Compound; Symmetry; System; Functional; Remark; Result; experiment
titanium bismuth iron oxide (TiBiFe2O6); No. 146; -2.4% uniaxial strain along [0001]; MACE-MPA-0 (machine-learned potential); -; "E_strain 2.423 meV atom⁻¹; uniaxial stress σ (positive in tension) -2.654 GPa"; -
Pd3PtSe4S4; P-1; -; DFT-PBEsol; -; d_max from S to its first coordination shell 2.358 angstrom; -
Cu3TaTe4; P-43m; -; PET-MAD-S 1.6 (machine-learned potential); -; volume 26 Å^3/atom; -
Pb; Im-3m; -; LDA (VWN); -; "electronic density of states near the Fermi level (within about 0.2 eV) 0.609 states/eV per atom; mean carrier speed at the Fermi energy 12.65 10⁵ m/s"; -
delafossite silver indium oxide; No. 166; -; DFT (LDA); -; volume 14 Å^3/atom; volume 14.63 Å³/atom (diffraction)
B2 MoTa; -; +3.6% shear strain between [001] and [110]; DFT-PBEsol; -; "average distance from each atom to its closest neighbor 2.722 angstrom; minimum distance from Mo to its nearest neighbors 2.722 angstrom; d_max from Mo to its first coordination shell 2.816 angstrom"; -
NiO; Fm-3m; -; DFT (LDA); not the ground state; "electronic density of states near the Fermi level (within about 0.2 eV) 0.997 states/eV per atom; mean carrier speed at the Fermi energy 3.982 10⁵ m/s; largest on-site spin moment 0.000 μ_B"; ordered moment 1.77 μB (rocksalt (cubic), antiferromagnetic, for Ni)
elemental selenium; No. 152; -; DFT-PBEsol; -; "shear modulus (VRH average) 19.63 GPa; isotropic Young's modulus in the Voigt–Reuss–Hill (VRH) scheme 48.06 GPa; elastic constant C11 36.97 GPa; elastic constant C12 10.43 GPa; elastic constant C13 28.63 GPa"; shear modulus 9 GPa, Young's modulus 23.4 GPa (trigonal, isotropic value calculated from elastic data), C11 18.7 GPa (hexagonal, single crystal, 300 K), C12 6.6 GPa (single crystal), C13 25.2 GPa (trigonal, single crystal, 298 K)
zirconium tin selenide (ZrSnSe4); -; 2D form, on the lattice of VSnSe4; rev-vdW-DF2; -; electronic density of states near the Fermi level (within about 0.2 eV) 0.177 states/eV per atom; -
copper gallium bromide (CuGaBr4); No. 12; -; DFT (LDA); without LO-TO splitting; highest-frequency Γ mode without LO–TO splitting 236 cm^-1; -
Ba2SbTaS6; No. 148; -; HSE06@PBE; -; calculated energy band gap 1.3 eV; -
ordered AlP0.75As0.25; No. 38; -; GW (G0W0@PBE); -; calculated direct gap Eg,dir 2.167 eV; -
In8P3As2Sb3; Pm; +1.5% biaxial strain in the (100) plane; DFT-PBEsol; -; "d_max from In to its first coordination shell 2.839 angstrom; relative change in the (100) interplanar spacing -1.090 %"; -
NaMgAs; P4/nmm; -1.5% biaxial strain in the (001) plane; DFT-PBEsol; doubtful; mean high-frequency relative permittivity 8.220; -
HfSn3C4; P-43m; -; PBE0@PBE; -; calculated direct gap Eg,dir 3.546 eV; -
FeSbO4; F222; -; DFT-r2SCAN; -; volume 12 Å^3/atom; -
W2HfCN2; No. 164; -; DFT-PBE; -; calculated energy band gap 0.0 eV; -
Ba2In2O5; Ima2; -; DFT-r2SCAN; -; calculated direct gap Eg,dir 1.394 eV; optical gap 2.94 eV (at an unstated temperature, by diffuse reflectance spectroscopy, on a polycrystal)
Sn3SeTe2; No. 164; on the lattice of Pb3SeTe2; DFT-PBEsol; doubtful: the gap is so narrow that the bands may be crossed or inverted; calculated direct gap Eg,dir 0.037 eV; -
Li2BaGa2; I4/mmm; -; RPBE; -; E_f -0.3 eV/atom; -
Bi6TeSe5; P3m1; -; PET-OMat-S+D3(BJ) (machine-learned potential); -; E_f -0.3 eV/atom; -
wurtzite AlAs; P63mc; -; PBE+D4; -; "elastic constant C33 151.8 GPa; elastic constant C44 31.39 GPa; VRH Poisson's ratio 0.276; Vickers hardness (empirical model) 5.870 GPa; longitudinal wave velocity of the polycrystalline aggregate 5.810 km/s; vt (polycrystal) 3.234 km/s"; "AlAs (F-43m): longitudinal speed of sound 5.7 km/s (approximate, derived from GaAs/AlAs superlattice line frequencies with elastic model, along growth axis, Raman folded acoustic phonons); AlAs (zincblende, F-43m): Poisson's ratio 0.3, Knoop hardness 505 kgf/mm² (300 K)"
R-niobia; No. 12; +2% uniaxial strain along [100], other dimensions held; DFT-PBE; -; calculated direct gap Eg,dir 2.723 eV; unstrained Nb2O5 (orthorhombic, Pbam): band gap 3.5 eV
V2Ti2CN; Pm; -; MACE-MPA-0 (machine-learned potential); -; E_f -0.9 eV/atom; -